Calculated properties

Crystal & Space group & Case & Functional & Remark & Result & measured \\
\hline
potassium manganate(V) (K$_3$MnO$_4$) & No. 121 & - & SevenNet-0+D3(BJ) (machine-learned potential) & - & lowest zone-center optical phonon frequency (negative if imaginary) -56.41 cm-1 & - \\
TiNbSn$_2$S$_8$ & No. 10 & - & r²SCAN+D3(BJ) & - & heat of formation -0.93 eV per atom & - \\
Pd2ScTe3 & P-3m1 & - & GGA-PBEsol & - & heat of formation -0.54 eV per atom & - \\
V$_2$Nb$_3$MoC$_4$ & No. 156 & - & GGA-PBEsol & - & net magnetic moment μ 0.04 μB/atom & - \\
SrMnNiSi$_2$ & No. 5 & - & HSE & - & net magnetic moment μ 0.66 μB/atom & - \\
TaGe & F-43m & - & RPA@r²SCAN & - & heat of formation 1.08 eV per atom & - \\
C$_{10}$H$_2$Cl$_2$O$_2$S$_2$ & No. 14 & 4 GPa & PET-OMat-S+D3(BJ) (machine-learned potential) & - & mean atomic volume 11.6 Å^3/atom & C10H2Cl2O2S2 (P21/c) at ambient pressure: volume = 14.55 Å³/atom (100 K, diffraction) \\
Rh$_3$CuAl$_2$ & No. 156 & - & HSE & - & computed VBM–CBM gap 0.00 eV & - \\
SrLi2Pd & Cmcm & - & HSE & - & lowest zone-center optical phonon frequency (negative if imaginary) 44.92 cm-1 & - \\
Mn$_4$Co$_3$Ni & No. 123 & - & OFR2 & doubtful: it includes the strain energy of another functional's geometry & heat of formation -0.11 eV per atom & - \\
Sc$_6$TaO$_{12}$ & No. 148 & in the unit cell of Gd$_6$TaO$_{12}$ & GGA-PBEsol & - & average DOS within approximately ±0.4 eV of the Fermi level 0.626 states/eV per atom & - \\
Ti$_2$NbMoS$_8$ & No. 25 & -1% [100] uniaxial strain & rev-vdW-DF2 & - & computed VBM–CBM gap 0.00 eV & - \\
Mg$_4$PtPdGe$_2$ & No. 187 & - & SG4 & - & mean atomic volume 17.5 Å^3/atom & - \\
Sr6IrO & P-31m & +0.8% uniaxial strain along [0001] & LDA+SOC & - & computed VBM–CBM gap 0.00 eV & - \\
MgNi2B2 & I4/mmm & - & HSE & - & heat of formation -0.19 eV per atom & - \\
naphthalene (C$_{10}$H$_8$) & - & 1 GPa & rVV10 & - & lowest zone-center optical phonon frequency (negative if imaginary) 69.90 cm-1 & - \\
ScTaCoSi$_2$ & No. 12 & - & AM05 & doubtful: it includes the strain energy of another functional's geometry & heat of formation -0.81 eV per atom & - \\
Hf5Au3 & P4/mmm & - & LDA & - & computed VBM–CBM gap 0.00 eV & - \\
C$_{10}$H$_4$Cl$_4$N$_2$O$_2$ & No. 15 & 3 GPa & r²SCAN+D3(BJ) & - & computed minimum direct band gap 2.820 eV & - \\
Pt$_7$Co & No. 225 & in the unit cell of Ru$_7$Co & WC & - & average DOS within approximately ±0.2 eV of the Fermi level 1.270 states/eV per atom; spin polarisation near the Fermi level -22.03 %; largest single-site spin moment (m$_{max}$) 1.914 μB & - \\
W$_5$Mn$_3$ & No. 123 & - & r²SCAN & - & ρ$_{calc}$ 15.42 g/cm3; avg. NN distance r$_{NN}$ 2.657 angstrom; unit cell dimension a 3.109 angstrom; c 12.07 angstrom; mean first-shell distance at the W site 2.825 angstrom & - \\
TaNbW6 & P4/mmm & - & GGA-PBEsol & doubtful: it relaxed to a cell whose proportions differ from the given one's by over 8% & average DOS within approximately ±0.4 eV of the Fermi level 0.402 states/eV per atom & - \\
C6H2Cl2O4 & P21/c & +2% biaxial strain in the (001) plane & HSE06+D3 & - & mean atomic volume 12.9 Å^3/atom & unstrained C6H2Cl2O4 (P21/c): volume = 12.31 Å³/atom (100 K, diffraction) \\
Sr$_2$YScAg$_4$Zn$_4$ & No. 12 & +2.25% [001]/[010] shear strain & r²SCAN+SOC & - & average DOS within approximately ±0.4 eV of the Fermi level 0.706 states/eV per atom & - \\